Simulation summary

When KLuO2 [P6_3/mmc, No. 194] (at a pressure of 10 GPa) is calculated with r2SCAN, the cell volume per atom is 14.0 Å3/atom.

We ran PBEsol on TaMoCo5Pt [Amm2, No. 38] and found that its D(E) averaged from about 0.4 eV below to about 0.4 eV above EF is 0.870 states/eV per atom, its spin polarisation in the vicinity of the Fermi level is -6.95 % and its maximum local spin moment is 0.493 μ_B.

We ran PET-OMat-S (machine-learned potential) on UFeGa [P-62m] and found that its cell volume per atom is 16.4 Å3/atom.

When Y2Pt5P2 [P4/mmm, No. 123] is calculated with PBEsol (remark: without LO-TO splitting), the highest-frequency Γ mode without LO–TO splitting is 427 cm-1.

We ran HISS on Ta2Se3 [P2_1/m, No. 11] (ε_biax = -1.5% in the (100) plane) and found that its calculated bandgap is 0.00 eV.

We ran PET-OMat-S (machine-learned potential) on CeCu2P2 [I4/mmm, No. 139] and found that its GH is 42.58 GPa, its Young's modulus E in the Hill approximation is 111.9 GPa, its elastic stiffness c11 is 180.2 GPa, its elastic stiffness c12 is 62.98 GPa, its elastic stiffness c13 is 77.11 GPa and its elastic stiffness c33 is 118.7 GPa.

We ran SevenNet-l3i5+D3(BJ) (machine-learned potential) on Sr4Zr3O10 [I4/mmm, No. 139] and found that its lowest optical-branch frequency at the BZ center (negative for an imaginary mode) is -66.85 cm-1.

We ran PBEsol on Sc2S [P63mc] (at 1 GPa) and found that its calculated bandgap is 0.00 eV.

In experiments on PbS (cubic, Fm-3m), the density is 7500 kg/m³, or 7.5 g/cm³ (299 K). When PbS [Amm2, No. 38] is calculated with HSE06, the cell length a is 4.115 Å, the unit-cell edge length c is 8.585 Å, the theoretical density is 6.122 g cm⁻³, the average nearest-neighbour interatomic distance is 2.731 Å, the min. Pb–1NN distance is 2.727 Å and the longest Pb bond length in the first coordination shell is 3.239 Å.

When HfO2 [P42/nmc] (+1.6% uniaxial strain along [110]) is calculated with WC, the electron effective mass is 0.80 m0.

We ran PET-OMat-S+D3(BJ) (machine-learned potential) on Mg5Hg2Se3Te4 [R3m] and found that its bulk elastic modulus is 42 GPa.

We ran HSE06 on FeCo6Ge [P-6m2, No. 187] (remark: doubtful: the run may have ended in a false, metastable or unconverged electronic or spin state) and found that its net spin moment is 1.66 μB/atom.

When SrPdIn [Pnma, No. 62] is calculated with SevenNet-l3i5 (machine-learned potential), the ΔEf is -0.66 eV per atom.

When LuAgMo2O8 [P-3m1, No. 164] (at a pressure of 20 GPa) is calculated with r²SCAN+SOC, the cell volume per atom is 13.3 Å3/atom.

We ran TM on YRuIn5 [P4/mmm, No. 123] and found that its cell volume per atom is 22.3 Å3/atom.

When YAlCO [R-3m, No. 166] (uniaxial [11-20] strain of -2.4%) is calculated with r2SCAN, the electron effective mass is 0.39 m0.

When MoPt4Ni3 [I4/mmm] (at 3 GPa) is calculated with PBEsol, the calculated bandgap is 0.00 eV.

We ran PBEsol on MnAl6Ge2 [P-62m, No. 189] and found that its ΔEf is -0.08 eV per atom.

We ran HSE06@PBE on PbHgSeTe [P3m1] and found that its calculated smallest direct gap is 0.597 eV.

When CuSn2Sb3 [Cm, No. 8] (ε_biax = -0.5% in the (001) plane) is calculated with r2SCAN, the longest Cu bond length in the first coordination shell is 2.566 Å and the strain along the (001) plane normal is 0.311 %.

When ScAgCd2 [Fm-3m, No. 225] is calculated with MS0, the D(E) averaged from about 0.2 eV below to about 0.2 eV above EF is 0.409 states/eV per atom and the average Fermi velocity is 6.188 10⁵ m/s.

When In2ZnSnSe4 [I-42m, No. 121] is calculated with HSE06, the ΔEf is -0.46 eV per atom.

When C5H9Cl4Hg2NO2 (P1) is measured, the volume is 13.73 Å³/atom (293 K, diffraction). We ran rVV10 on C5H9Cl4Hg2NO2 [P1, No. 1] (remark: doubtful: the cell isn't fully relaxed) and found that its cell volume per atom is 13.4 Å3/atom.

We ran PBEsol+D3(BJ) on C32H30O8S2 [P-1, No. 2] (at a pressure of 0.5 GPa) and found that its harmonic average of the effective mass of holes over crystal directions is 5.203 m0.